We ran DFT-HSE06 on Ba1 O5 Ti2 (Pnma, #62) and found that its computed band-gap energy is 4.54 eV. Experiment gives Ba1 O5 Ti2 (C2) an optical gap of 3.4 eV (roughly, at an unstated temperature, from the optical absorption edge, on a single crystal).